CaLaAsS in R3m, No. 160 by DD-RSH-CAM+SOC => calculated direct band gap 1.728 eV
chalcopyrite AgGaS2, [110] axis strained uniaxially by +2.4% by DD-r2SCANH => calculated direct band gap 2.625 eV [experiment: unstrained AgGaS2 (I-42d): band gap = 2.7 eV (77 K, photoluminescence excitation)]
SrLi2SiSSe3 in Cm, No. 8 by r²SCAN => calculated direct band gap 2.540 eV
hcp Ar by PBE0-1/3 => calculated direct band gap 11.76 eV [experiment: Ar (solid, Fm-3m): band gap = 14.3 eV (solid, not at room temperature)]
Ga5NP4 in Imm2, No. 44 by HSE06 => calculated direct band gap 1.148 eV
AgGaTe2 in I-42d, No. 122, applied [100]–[001] shear of +2.4% by DD-RSH-CAM => calculated direct band gap 1.327 eV [experiment: unstrained AgGaTe2 (chalcopyrite, I-42d): band gap = 1.32 eV (298 K, direct)]
AuAlS2 in R-3m, No. 166 by AK13 => calculated direct band gap 3.175 eV
Ga2O3 in R-3, No. 148 by HSE06 => calculated direct band gap 4.782 eV [experiment: Ga2O3 (β, C2/m): smallest direct gap = 4.9 eV (ARPES)]
Na6OTe2 in Fm-3m, No. 225 by HSE06 => calculated direct band gap 1.651 eV
ZrS2 in R-3m, No. 166 by rVV10 => calculated direct band gap 1.411 eV
Cu2HgSnTe4 in I-42m by HSEsol => calculated direct band gap 0.283 eV
Al4CN2O in I-42m, No. 121, P = 6 GPa by PBEsol => calculated direct band gap 2.395 eV
SrCaF4 in P4/mmm by HSE06 => calculated direct band gap 9.053 eV
K2InGaS4 in I-4, No. 82 by HSE06 => calculated direct band gap 3.316 eV, directional harmonic mean hole mass ⟨1/mh*⟩⁻¹ 0.855 m₀
YScAl2N4 in C2/m, No. 12 by HSE06 => calculated direct band gap 2.837 eV
GeSn2Se6 in C2/m, No. 12 by HSE06+D3(BJ) => calculated direct band gap 1.008 eV
fluorite-type SrCl2, [110] axis strained uniaxially by -2.4% by rVV10 => calculated direct band gap 5.184 eV [experiment: unstrained SrCl2 (Fm-3m): band gap = 7.5 eV (Cl K and L2)]
GeSb2Se4 in R-3m, No. 166, [0001] axis strained uniaxially by -0.75% by SCAN => calculated direct band gap 0.207 eV
Bi2O2Se in I4/mmm, No. 139 by GLLB-SC => calculated direct band gap 2.497 eV
2H-CrS2 by r2SCANh => calculated direct band gap 1.570 eV
In2Al2P3Sb in Pmm2, No. 25 by PBEsol => calculated direct band gap 0.396 eV
Ra2MgF6 in I4/mmm, No. 139 by HSE06 => calculated direct band gap 8.542 eV
W2CrSe4Te2 in P3m1, No. 156, [0001] axis strained uniaxially by -2.4% by HSE06 (remark: not the ground state; doubtful) => calculated direct band gap 1.183 eV
Mg2Zn3Se4Te in Imm2, at 6 GPa by TPSSh => calculated direct band gap 2.456 eV